DFT results

tetragonal ordered Sn0.25Ge0.75 in P-4m2, #115 (P-4m2 order) was studied in PBE, where its calculated band gap equals 0.00 eV.
Within WC, tetragonal BaAl2HfO6 in I-42m, #121 is found to have a calculated band gap of 3.46 eV.
A nanosheet of Hf2ZrSe6 (+3% biaxial strain in its plane) was studied in PBE0@PBE, where its calculated band gap equals 2.35 eV.
Measurements on InSb (cubic, F-43m) find a band gap of 0.18 eV (300 K). Within PBE, monoclinic InSb in C2/m, #12 is found to have a calculated band gap of 0.00 eV.
triclinic Ca4HfN4 in P-1, #2 (+2% biaxial strain in the (100) plane) was studied in RPBE, where its calculated band gap equals 1.26 eV.
Within SCAN, orthorhombic InAl5Sb2As4 in Pmm2, #25 is found to have a calculated band gap of 0.82 eV.
Within rSCAN, orthorhombic SnSi3C2Ge2 in Pmm2, #25 (+2.4% biaxial strain in the (001) plane, other dimensions held) is found to have a calculated band gap of 0.00 eV.
Within HSE06@PBE, trigonal ordered ZnS0.5Se0.5 in P3m1, #156 (-0.75% biaxial strain in the (0001) plane) is found to have a calculated band gap of 2.78 eV.
As measured, SnSb (alloy, R-3m) at ambient pressure has a band gap of 0 eV (metallic, no gap). hexagonal SnSb in P6/mmm, #191 (at 1.5 GPa) was studied in LDA, where its calculated band gap equals 0.00 eV.
Within r²SCAN, Sr2NbWO6 in P4/m is found to have a calculated band gap of 0.00 eV.
hexagonal Ni2Ge in P6_3/mmc, #194 (+2% biaxial strain in the (0001) plane, other dimensions held) was studied in PBE, where its calculated band gap equals 0.00 eV.
A nanosheet of ZrS2 (+4.8% uniaxial strain in its plane, at right angles to a shortest lattice vector) was studied in GFN1-xTB (tight binding), where its calculated band gap equals 0.99 eV.
monoclinic In2AlBN4 in Pm, #6 was studied in PBE0@PBE, where its calculated band gap equals 2.41 eV.
Experiment gives WSSe (P3m1) an optical gap of 1.84 eV (film, 1 layer, photoluminescence band centre). Within PBE+D3(BJ), trigonal WSSe in P-3m1, #164 is found to have a calculated band gap of 0.73 eV.
Experimentally, unstrained MgO (rock salt, Fm-3m) has a band gap of 7.83 eV. periclase (MgO) (+2% biaxial strain in the (001) plane) was studied in GW (G0W0@PBE), where its calculated band gap equals 6.84 eV.
tetragonal CoAgZn2 in P4/mmm, #123 (+1% biaxial strain in the (001) plane, other dimensions held) was studied in WC, where its calculated band gap equals 0.00 eV.
Within PBEsol, monoclinic Sr2TiSnO6 in C2/m, #12 is found to have a calculated band gap of 2.77 eV.
Experiment gives unstrained Ag2O (Pn-3m) a band gap of 1.2 eV (approximate value). cubic Ag2O (-0.5% biaxial strain in the (001) plane) was studied in PBE+D3(BJ) (remark: doubtful: so small a gap may close between the k-points), where its calculated band gap equals 0.04 eV.
Ti12In2TlSn in P-6m2 (+0.75% uniaxial strain along [0001]) was studied in PBEsol, where its calculated band gap equals 0.00 eV.
trigonal Tl4Ga4S3Se5 in P3m1, #156 (+2% biaxial strain in the (0001) plane, other dimensions held) was studied in LDA, where its calculated band gap equals 0.00 eV.
orthorhombic ordered InAs0.75Sb0.25 in Pmm2, #25 was studied in PBE, where its calculated band gap equals 0.00 eV.
Within RPBE+D3, PbSiP2 in P3m1 is found to have a calculated band gap of 0.35 eV.
monoclinic InGa2Al3N6 in Cm, #8 (-1.2% biaxial strain in the (010) plane) was studied in PBE+D3, where its calculated band gap equals 2.22 eV.
Within revPBE, tetragonal ordered Ge0.5Si2.5N4 in I-4, #82 (-2% uniaxial strain along [110]) is found to have a calculated band gap of 3.66 eV.